DFT results

## ε-InSe, sheet, 3-layer
LDA results
electron affinity (EA): 5.07 eV
measured: InSe (layered, R3m): electron affinity = 4.45 eV (few layers)

## Zr2TiSi3O12 (#3)
rigid-ion Morse (force field) results
aggregate shear-wave velocity V_S: 2.315 km s⁻¹
Debye temperature from elastic constants: 308.9 K

## SrPtSi (P213)
PET-MAD-S 1.6 (machine-learned potential) results
volume per atom: 23.0 Å^3/atom

## GeBi2Sb2Te7 (#156), Te-site Cl (Cl_Te) (site 2 of 7), substitution level 1/21
LDA results
remark: doubtful: it includes the strain energy of another functional's geometry
substitutional energy: -0.32 eV

## Sc4AlInN6 (#5)
PET-OMat-S (machine-learned potential) results
Hill-averaged shear modulus G_H: 124.4 GPa
Young's modulus E in the Hill approximation: 307.6 GPa
highest Γ-point phonon frequency of the simulation cell: 631.0 cm^-1
ΔE_mix vs. C2/m Sc2InN3 and C2/m Sc2AlN3: 17.91 meV/atom

## NaBi (P4/mmm), Ti substituting for Na, 1 in 16
r²SCAN results
density of electronic states g(E) within roughly 0.4 eV on either side of the Fermi level: 0.336 states/eV per atom
spin polarisation in the vicinity of the Fermi level: 14.35 %
total magnetic moment per cell: 1.511 Bohr magnetons
largest on-site spin moment: 1.514 Bohr magnetons

## Cu3Sn2Bi (P-3m1)
PBE results
density of electronic states g(E) within roughly 0.4 eV on either side of the Fermi level: 0.411 states/eV per atom

## 2H-MoS2 (#194), neutral Mo vacancy defect (Vac_Mo), 24 atoms per supercell
HSE06 results
remark: doubtful: the moment doesn't fit the electron count, so bands are partly filled on this k-mesh
calculated gap between the highest occupied and lowest unoccupied levels: 0.000 eV
total magnetic moment per cell: 1.5 Bohr magnetons
largest on-site spin moment: 0.149 Bohr magnetons